DFT results

| Formula | Symmetry | Case | Method | Remark | Result | experiment |
|---|---|---|---|---|---|---|
| W2Se3Te | P3m1 | - | HSE06@PBE | - | calculated E_gap 1.14 eV | - |
| TiSi | Cmmm | - | DFT-r2SCAN | - | density of states within about 0.2 eV of the Fermi energy 0.523 states/eV per atom | - |
| Mg2Pb3Se5 | I4/mmm | +0.8% uniaxial strain along [100] | DFT-PBE | - | calculated smallest valence-to-conduction band gap at the same k-point 0.726 eV | - |
| rock-salt CaTe | Fm-3m | - | GW (G₀W₀@PBE) | - | calculated E_gap 2.98 eV | optical gap 4.1 eV |
| TiTaRu2 | P4/mmm | - | DFT-PBE | - | lowest ω_opt(Γ) (< 0 if imaginary) 118.9 1/cm | - |
| orthorhombic tridymite (SiO2) | C2221 | - | BKS (force field) | - | V/N 14.8 Å³ per atom | volume 15.08 Å³/atom (diffraction) |
| BaSrTi2O6 | I4mm | - | DFT-PBE | doubtful | harmonic mean of the directional hole effective masses 1.183 mₑ | - |
| Sr2LaNbO6 | P4/mmm | - | DFT-PBE | - | V/N 16.4 Å³ per atom | - |
| rock-salt TiN | - | -3.6% strain applied along the [111] axis | GFN1-xTB (tight binding) | - | strain energy E_s 10.15 meV atom⁻¹; axial stress under uniaxial loading (tensile positive) -10.16 GPa | - |
| tetragonal CsPb2Cl5 | I4/mcm | - | SevenNet-0+D3(BJ) (machine-learned potential) | - | V/N 30.5 Å³ per atom | volume 30.19 Å³/atom (223 K, diffraction) |
| Sn7C | P-43m | -3% equibiaxial strain in (001) | GFN1-xTB (tight binding) | - | V/N 28.0 Å³ per atom | - |
| NiI2 | - | 2D sheet | DFT-PBE | without LO-TO splitting | ω_max(Γ) 165 1/cm | - |
| HfSi5N8 | Pm | - | DFT-PBEsol | - | calculated E_gap 2.84 eV | - |
| ScIn2Sb2As | P-6m2 | - | TPSS | doubtful | density of states within about 0.2 eV of the Fermi energy 0.071 states/eV per atom | - |
| ferroelectric LiNbO3 | - | - | SevenNet-l3i5 (machine-learned potential) | - | E_f -2.48 eV per atom | formation enthalpy -1338 kJ/mol |
| Ta3AlC2 MAX phase | - | - | DFT-PBEsol | - | density of states within about 0.4 eV of the Fermi energy 0.200 states/eV per atom | - |